Simulation summary

crystal, space group, system, experiment, theory, remark, result
tetragonal STO, -, -, volume 11.84 Å³/atom (diffraction), rigid-ion Morse (force field), doubtful, volume 12.1 Å³ per atom
HfSn3S2Se6, "P3m1, No. 156", "iodine replacing selenium (site 3 of 6), 1 in 18", -, PBE+D3(BJ), -, a 3.776 Å; unit-cell parameter c 24.18 Å; mean dopant–neighbour distance over the 3 closest atoms 3.001 Å; relative change in volume per atom 1.325 %
K4Na2Al2As3P, "Cm, No. 8", -, -, PBE, -, E_f -0.58 eV atom⁻¹
L21 MnNi2Sb, -, -, saturation moment per atom 0.805 μB (low-temperature magnetization), PBEsol, -, magnetic moment per atom 0.96 μB per atom
InGaBi2 (001) surface, "P-4m2, No. 115", 4.8 Å film, -, PBEsol, -, calculated bandgap 0.00 eV
SrPtAs, "P63/mmc, No. 194", -, "a = 4.245, c = 8.951 Å (single crystal, 298 K, single-crystal X-ray diffraction)", PBE, -, a 4.292 Å; unit-cell parameter c 9.101 Å
Mg3Cd3S5Se, "P3m1, No. 156", -, -, HSE06@PBE, -, calculated widest DOS gap near the Fermi level E_F 2.535 eV; calculated electronic gap between occupied and empty levels 2.535 eV
Mg6TeSe5, P31m, -, -, PBEsol, -, volume 27.2 Å³ per atom
ScBN2, "C2/m, No. 12", -, -, MACE-MPA-0 (machine-learned potential), -, E_f -1.15 eV atom⁻¹
Sr3CaPb12, "Im-3m, No. 229", -, -, r2SCAN, -, mass per unit volume 9.303 g/cc; average nearest-neighbour interatomic distance 3.494 Å; a 9.986 Å; average distance from Sr to its 12 nearest neighbors 3.546 Å; average distance from Ca to its 12 nearest neighbors 3.485 Å
InAl2AsSb2 (100) surface, "I-4m2, No. 119", 8.6 Å film, -, HSE06@PBE, -, calculated direct band gap 1.322 eV
Hf5CN4, "R-3m, No. 166", "neutral vacant nitrogen site (site 2 of 2), 30-atom cell, from the pure elements", -, PBE, -, formation energy E_f 3.11 eV
TiTaGe2, "Amm2, No. 38", -, -, PBE, -, B_0 144 GPa
Cr3TaCN3, "P3m1, No. 156", "silicon replacing carbon, 1 in 4", -, LDA, -, ΔE_sub 2.54 eV
B6PN5, P31m, -, -, GFN1-xTB (tight binding), -, calculated widest DOS gap near the Fermi level E_F 5.413 eV; calculated electronic gap between occupied and empty levels 5.413 eV
VHf2NbO8, "I-4, No. 82", -, -, PBEsol, -, largest local magnetic moment (spin contribution) 1.364 Bohr magnetons